1. Ca2BaAs2 in P-3m1: PBEsol (remark: without LO-TO splitting) maximum zone-center phonon frequency (no LO-TO splitting) 205 cm-1
2. Sn2PtS3Se3 in P3m1, at 2 GPa: rVV10 (remark: without LO-TO splitting) maximum zone-center phonon frequency (no LO-TO splitting) 308 cm-1
3. Al4Ga2N5P in P3m1, ε_biax = +0.75% in the (11-20) plane: PBEsol (remark: without LO-TO splitting) maximum zone-center phonon frequency (no LO-TO splitting) 771 cm-1
4. wurtzite MgTe, -1% uniaxial deformation along [11-20]: BLYP (remark: without LO-TO splitting) maximum zone-center phonon frequency (no LO-TO splitting) 248 cm-1
5. BaO2 in Cmcm, -1.2% uniaxial deformation along [010]: PBEsol (remark: without LO-TO splitting) maximum zone-center phonon frequency (no LO-TO splitting) 892 cm-1; vs experimental value: unstrained BaO2 (I4/mmm): highest zone-centre phonon 843 cm⁻¹ (powder, Raman)
6. Ag2BaSiSe2Te2 in C2: PET-OMat-S (machine-learned potential) (remark: without LO-TO splitting) maximum zone-center phonon frequency (no LO-TO splitting) 391 cm-1
7. Mg7Se6Te in R3m: MACE-MPA-0 (machine-learned potential) (remark: without LO-TO splitting) maximum zone-center phonon frequency (no LO-TO splitting) 308 cm-1
8. Ga3P2As in I-4m2, -3% biaxial strain in (001), no Poisson relaxation: r2SCAN (remark: without LO-TO splitting) maximum zone-center phonon frequency (no LO-TO splitting) 401 cm-1
9. SnTiZn2O6 in R3: PBEsol (remark: without LO-TO splitting) maximum zone-center phonon frequency (no LO-TO splitting) 713 cm-1
10. CsYHgF6 in P312: PBEsol (remark: without LO-TO splitting) maximum zone-center phonon frequency (no LO-TO splitting) 441 cm-1
11. SnIn in P4/mmm, 2 GPa: PBEsol (remark: without LO-TO splitting) maximum zone-center phonon frequency (no LO-TO splitting) 107 cm-1
12. TiSn2Se4Te2 in C2/m, 4.5 GPa: rVV10 (remark: without LO-TO splitting) maximum zone-center phonon frequency (no LO-TO splitting) 248 cm-1
13. Zn2CaP2 in P-3m1, ε_biax = +1.5% in the (0001) plane: PBEsol (remark: without LO-TO splitting) maximum zone-center phonon frequency (no LO-TO splitting) 294 cm-1
14. Fe3Al in Fm-3m: HSE06 (remark: doubtful: the run may have ended in a false, metastable or unconverged electronic or spin state; without LO-TO splitting) maximum zone-center phonon frequency (no LO-TO splitting) 274 cm-1
15. Al3Ru4W in I4/mmm, [100] axis strained by -2.25%, remaining dimensions unchanged: MACE-MPA-0 (machine-learned potential) (remark: without LO-TO splitting) maximum zone-center phonon frequency (no LO-TO splitting) 346 cm-1
16. NbBiBa2O6 in C2/m: r2SCAN (remark: without LO-TO splitting) maximum zone-center phonon frequency (no LO-TO splitting) 751 cm-1
17. BiCa2ScO6 in R3: PBEsol (remark: without LO-TO splitting) maximum zone-center phonon frequency (no LO-TO splitting) 653 cm-1
18. InAl2N3 in I-4m2, +3% uniaxial strain along [110]: r2SCAN (remark: without LO-TO splitting) maximum zone-center phonon frequency (no LO-TO splitting) 723 cm-1
19. GaZn2EuSi in I4mm: HSE06 (remark: without LO-TO splitting) maximum zone-center phonon frequency (no LO-TO splitting) 329 cm-1
20. Sn2GaMgBa in I-4m2: LDA (remark: without LO-TO splitting) maximum zone-center phonon frequency (no LO-TO splitting) 233 cm-1
21. Au2MgCa in P4/mmm, shear strain of +1.2% between the [100] and [001] directions: HSE06 (remark: without LO-TO splitting) maximum zone-center phonon frequency (no LO-TO splitting) 232 cm-1
22. NbZrSb in I4/mmm, +2% biaxial strain in (100), no Poisson relaxation: PET-MAD-S 1.6 (machine-learned potential) (remark: without LO-TO splitting) maximum zone-center phonon frequency (no LO-TO splitting) 205 cm-1
23. Cu3AgNi in Imm2, ε_biax = +1.5% in the (001) plane: EAM (force field) (remark: without LO-TO splitting) maximum zone-center phonon frequency (no LO-TO splitting) 249 cm-1
24. La2NBi in P4/nmm: MACE-MPA-0 (machine-learned potential) (remark: without LO-TO splitting) maximum zone-center phonon frequency (no LO-TO splitting) 434 cm-1
25. LaAsO4 in I41/amd: PBEsol (remark: without LO-TO splitting) maximum zone-center phonon frequency (no LO-TO splitting) 827 cm-1
26. Na2KPO3S in Cm, ε_biax = -1.5% in the (001) plane: r2SCAN (remark: without LO-TO splitting) maximum zone-center phonon frequency (no LO-TO splitting) 1058 cm-1
27. TaNO in C2/m, +2.4% biaxial strain in (100), no Poisson relaxation: r2SCAN (remark: without LO-TO splitting) maximum zone-center phonon frequency (no LO-TO splitting) 924 cm-1; vs experimental value: unstrained TaNO (P21/c): highest zone-centre phonon 835 cm⁻¹ (powder, Raman at ambient conditions)
28. AlB2 in P6/mmm, +1% uniaxial strain along [0001]: r2SCAN (remark: without LO-TO splitting) maximum zone-center phonon frequency (no LO-TO splitting) 1003 cm-1; vs experimental value: unstrained AlB2 (hexagonal AlB2-type, P6/mmm): highest zone-centre phonon 980 cm⁻¹ (Raman scattering)
29. Sr2HgO3 in I4/mmm: SevenNet-l3i5+D3(BJ) (machine-learned potential) (remark: without LO-TO splitting) maximum zone-center phonon frequency (no LO-TO splitting) 419 cm-1
30. SrMgZnGa2 in I-4m2, +1.5% biaxial strain in the (110) plane, other dimensions held: PET-MAD-S 1.6 (machine-learned potential) (remark: without LO-TO splitting) maximum zone-center phonon frequency (no LO-TO splitting) 236 cm-1
31. Ni2Ge in P63/mmc, ε_biax = -0.5% in the (11-20) plane: PBEsol (remark: without LO-TO splitting) maximum zone-center phonon frequency (no LO-TO splitting) 301 cm-1
32. CdNaPO4 in I-4, +3% biaxial strain in (100), no Poisson relaxation: r2SCAN (remark: without LO-TO splitting) maximum zone-center phonon frequency (no LO-TO splitting) 998 cm-1